Simulation summary

Q: What does rMS-RPBEl give for VRh₆Al in P4/mmm?
A: The density of states within about 0.4 eV of the Fermi level is 0.778 states/eV per atom.

Task: estimate the HSE06 result for the (100) surface of Ba₂In₃Bi₂ in C2/m (5.8 Å thick layer).
Answer: calculated band gap 0.00 eV

Task: estimate the LDA result for an isolated sheet of Nb₂CSSe.
Answer: density of states within about 0.4 eV of the Fermi level 0.272 states/eV per atom

Task: estimate the PBEsol result for Y₃Au₃Ag₃In₂Ga in Imm2.
Answer: bulk modulus 100 GPa

Q: What does r2SCAN give for the neutral Te vacancy (VTe) in Rb₂TeBr₄I₂ in I4/m (36 atoms/cell)?
A: The mean outward shift of the defect site's first shell of neighbours is -0.427 Å and the largest shift of a host atom is 2.299 Å.

Task: estimate the HSE06 result for the neutral Sn vacancy (VSn) in ordered Sn₀.₄Ge₀.₆ in I4₁ (30 atoms/cell).
Answer: density of states within about 0.4 eV of the Fermi level 0.207 states/eV per atom

Task: estimate the SG4 result for the (001) surface of GeSi₅ in P2/c (4.1 Å layer with hydrogen surface passivation).
Answer: electron affinity 2.96 eV

Q: What does HSEsol+SOC give for a (100) slab of ordered Hf₀.₈Ti₀.₂C (thickness ≈ 7 Å, indexed as {310} in the underlying cubic cell, B substituted for the outermost C)?
A: The density of states within about 0.2 eV of the Fermi level is 0.193 states/eV per atom.

Q: What does PBEsol give for the (112̄0) surface of Mo₄InGeC₂ in P6̄m2 (4.7 Å thick layer)?
A: The surface energy is 2.30 J/m².

Task: estimate the rev-vdW-DF2 result for an Au-for-Cu substitution (AuCu) in MgYCu₄ in F4̄3m (1 out of 16).
Answer: density of states within about 0.4 eV of the Fermi level 0.454 states/eV per atom

Q: What does r2SCAN give for the (110) surface of Ta₅Mn₄Fe in P4/mmm (8.6 Å thick layer)?
A: The net moment is 0.52 μB per atom.

Q: What does Stillinger-Weber (force field) give for HgZn3Se4 in Pmn21?
A: The bulk modulus is 62 GPa.

Task: estimate the vdW-DF2 result for Ag4Hg2Sn2S5ClSe2 in P1 (close pair).
Answer: calculated widest gap near the Fermi level 0.243 eV and calculated gap between filled and empty levels 0.243 eV

Q: What does PBEsol give for a Ga-for-Sn substitution (GaSn) in a sheet of ZrSnS₄ (1 out of 6) (remark: doubtful)?
A: The work function is 6.70 eV.

As measured, MgGeO3 (phase not stated) has a formation enthalpy of -1208.3 kJ/mol (298 K).
Task: estimate the PBEsol+D3(BJ) result for MgGeO3 in P21/m (remark: doubtful: it includes the strain energy of another functional's geometry).
Answer: energy of formation -2.16 eV per atom

Task: estimate the r2SCAN result for a Sr-for-Ca substitution (SrCa) in Ca₂Pd₃Zn in R3̄m (1 out of 8).
Answer: lattice constant a 5.622 Å, lattice constant c 12.39 Å, mean distance from the doped site to its 16 nearest neighbours 3.255 Å and change in volume per atom 1.123 %

Task: estimate the AM05 result for the (110) surface of YScN₂ in I4₁/amd (13.3 Å thick layer).
Answer: electron affinity 2.25 eV

Task: estimate the LDA result for an As-for-Si substitution (AsSi) in Ta₂RuSi₂ in C2/m (1 out of 12) (remark: doubtful: it includes the strain energy of another functional's geometry).
Answer: substitution energy 1.06 eV

Q: What does PBEsol give for a Pd-for-Ti substitution (PdTi) in B11 TiAu in P4/nmm (1 out of 16)?
A: The substitution energy is 0.89 eV.

Q: What does PBEsol give for the (101̄0) surface of La₆InSn₂ in P6̄2m (7.5 Å thick layer)?
A: The work function is 2.97 eV.

Q: What does r2SCAN+D3(BJ) give for a Cl-for-Te substitution (ClTe) in LiLuSTe in P3m1 (1 out of 9) (remark: doubtful: the moment doesn't fit the electron count, so bands are partly filled on this k-mesh)?
A: The net spin moment of the cell is 0.750 μB and the largest spin moment on one atom is 0.035 μB.

Q: What does r2SCAN+rVV10 give for the (101̄1) surface of Mo₃N₂ in R3̄m (4.9 Å thick layer)?
A: The density of states within about 0.2 eV of the Fermi level is 0.490 states/eV per atom.

Task: estimate the PBEsol result for the (110) surface of La₄Ag₃Cu in P4/mmm (5.2 Å thick layer).
Answer: surface energy 0.86 J/m²

Q: What does r2SCAN give for a neutral Ni-on-Si antisite (next to 1 Ni, 3 Si and 3 Ti) in TiNiSi4 in C2/m (36-atom cell, from the pure elements)?
A: The defect formation energy is 0.31 eV.

Q: What does LDA give for Pd₃Au₇ in C2/m (remark: doubtful: it includes the strain energy of another functional's geometry)?
A: The energy of formation is -0.04 eV per atom.

Task: estimate the HSE03 result for the (001) surface of pseudobrookite Sc₂TiO₅ (10.0 Å thick layer).
Answer: calculated smallest direct gap 5.195 eV

Q: What does r2SCAN give for a neutral Fe vacancy in Mn2FeSi in I4/mmm (32-atom cell, from the pure elements) (remark: doubtful: the cells may differ in a second way, such as a distortion that only some of them made, so their differences needn't come from the stated change)?
A: The defect formation energy is 0.37 eV.

Task: estimate the PBEsol result for the (110) surface of TiAuAl in I4mm (8.3 Å thick layer).
Answer: work function 4.38 eV

Task: estimate the r2SCAN+SOC result for the (101) surface of body-centered tetragonal Sn in I4/mmm (15.4 Å thick layer).
Answer: density of states within about 0.2 eV of the Fermi level 0.557 states/eV per atom

Task: estimate the r2SCAN+rVV10 result for the (100) surface of CuNiO₂ in C2/m (9.7 Å thick layer) (remark: doubtful).
Answer: ionization potential 5.07 eV

Task: estimate the HISS result for Co2Cu5 in Immm.
Answer: net moment 0.55 μB per atom

Experiment gives undoped CaSnO3 (R-3) a band gap of 4.4 eV (powder, optical absorption).
Task: estimate the MS1 result for a Mo-for-Sn substitution (MoSn) in ilmenite-type CaSnO₃ (1 out of 6).
Answer: calculated widest gap near the Fermi level 2.034 eV